DFT results

vdW-DF3-opt2 gives HoPt4Au2Tl in No. 139 an average volume per atom of 17.5 A^3/atom.

r2SCAN predicts that ordered Ga0.5Al0.5GeTe in No. 164 has an average volume per atom of 29.0 A^3/atom.

r²SCAN+U gives Ca4Mn3O7 in No. 12 an average volume per atom of 12.6 A^3/atom.

r²SCAN+U gives FeAlF5 in C2/c an average volume per atom of 11.6 A^3/atom. Experiment gives FeAlF5 (Immm) a volume of 11.71 Å³/atom (diffraction).

r2SCAN predicts that Mn2Fe6C in No. 225 has an average volume per atom of 11.0 A^3/atom.

PBE predicts that Li2(N3)Cl in No. 115 has an average volume per atom of 16.7 A^3/atom.

r²SCAN+rVV10 gives CsHgBr3 in P3121 an average volume per atom of 35.9 A^3/atom. In experiments on CsHgBr3 (P32), the volume is 37.04 Å³/atom (296 K, diffraction).

r2SCAN predicts that KCoCrF6 in No. 119 has an average volume per atom of 13.6 A^3/atom.

PBE gives Li3AuS2 in No. 72 an average volume per atom of 17.3 A^3/atom. In experiments on Li3AuS2 (Ibam), the volume is 17.04 Å³/atom (153 K, diffraction).

r2SCAN predicts that Tl-1201 (TlSr2CuO5) has an average volume per atom of 13.6 A^3/atom.

r²SCAN+rVV10 gives AgHgSBr in No. 51 an average volume per atom of 26.4 A^3/atom.

r²SCANh predicts that Mg3Sn2P4Po in No. 1 has an average volume per atom of 26.8 A^3/atom.

PBE predicts that Li6BaNiO6 in No. 166 has an average volume per atom of 9.7 A^3/atom.

r²SCAN+U gives MnFeAsO6 in P42nm an average volume per atom of 9.6 A^3/atom.

r²SCAN+U gives Fe8Ge3O16 in No. 8 an average volume per atom of 10.8 A^3/atom.

r²SCAN+rVV10 predicts that Li2BeGeO4 in I-4 has an average volume per atom of 9.2 A^3/atom.

r2SCAN gives NaV2Se2F in No. 107 an average volume per atom of 21.2 A^3/atom.

r2SCAN predicts that Sc4Ru7SiAs5 in No. 107 has an average volume per atom of 15.5 A^3/atom.

r²SCAN+rVV10 gives Nb3C14Te6 in P3 an average volume per atom of 17.1 A^3/atom.

r2SCAN predicts that Ba2Cu2MnO2Te2 in I4/mmm has an average volume per atom of 20.8 A^3/atom.

r2SCAN gives TaNi in No. 221 an average volume per atom of 14.3 A^3/atom.

r²SCAN+rVV10 gives Rb2PtS5 in No. 11 an average volume per atom of 24.7 A^3/atom.

r2SCAN gives SrPbLu2O6 in No. 146 an average volume per atom of 14.4 A^3/atom.

r2SCAN gives CsTl4F5 in No. 11 an average volume per atom of 24.3 A^3/atom.